Simulation summary

Task: estimate the HSE06@PBE result for trigonal LiSbCl₂I₂ [P3m1] (P = 3 GPa).
Answer: computed band gap 2.41 eV

Task: estimate the DFT-PBEsol result for cubic Rb₂TlSbCl₆ [Fm3̄m].
Answer: computed band gap 1.08 eV

Task: estimate the HSE06@PBE result for trigonal Ga₃P₂As [P3m1].
Answer: computed band gap 2.04 eV

Task: estimate the DFT-PBEsol result for hexagonal lithium nitride (Li₃N) [P6/mmm] (+1% biaxial strain in (0001), no Poisson relaxation).
Answer: computed band gap 1.05 eV
In the lab, unstrained Li3N (P6/mmm) shows a band gap of 2.2 eV (300 K).

Q: What does DFT-PBE give for cubic KNaSbNbO₆ [F4̄3m]?
A: The computed band gap is 2.24 eV.

Q: What does HSE06@PBE give for trigonal Al₂PAs [P3m1] (+3% biaxial strain in (0001), no Poisson relaxation)?
A: The computed band gap is 2.18 eV.

Task: estimate the DFT-HSE06 result for hexagonal lanthana [P3̄m1].
Answer: computed band gap 5.40 eV
In experiments on it, the band gap is 5.4 eV (single crystal, optical absorption edge).

Q: What does GW (G0W0@PBE) give for tetragonal InAlP₂ [P4̄m2] (-0.5% (001) biaxial strain)?
A: The computed band gap is 2.22 eV.
Measurements on Al0.5In0.5P (alloy, F-43m) find a smallest direct gap of 2.69 eV (film, 5 K).

Q: What does DFT-PBE give for tetragonal BeFeNi₂ [P4/mmm]?
A: The computed band gap is 0.00 eV.

Q: What does DFT-PBEsol give for tetragonal BaSnNb₂O₆ [P4/mmm] (-3% (001) biaxial strain)?
A: The computed band gap is 0.00 eV.

Task: estimate the HSEsol result for orthorhombic HfTi₃O₈ [C222].
Answer: computed band gap 3.68 eV

Q: What does vdW-DF-cx give for VSbCl [P3m1] (on the lattice of TaSbCl)?
A: The computed band gap is 0.00 eV.

Q: What does DFT-r2SCAN give for rhombohedral Au₂In₃Sn [R3̄m] (ordered R3̄m structure with 25% unlike-atom pairs)?
A: The computed band gap is 0.00 eV.

Task: estimate the DFT-PBEsol result for MAX-phase Nb₂CGe.
Answer: computed band gap 0.00 eV
Experimentally, Nb2CGe (P63/mmc) has a band gap of 0 eV (a metal, no gap).

Task: estimate the DFT-PBEsol result for delafossite silver aluminum oxide [R3̄m].
Answer: computed band gap 1.48 eV
In the lab, it shows a band gap of 3.2 eV (3-layer polytype, powder, diffuse reflectance).

Task: estimate the DFT-PBEsol result for orthorhombic Sc₃YAl₂N₆ [Pmm2].
Answer: computed band gap 0.39 eV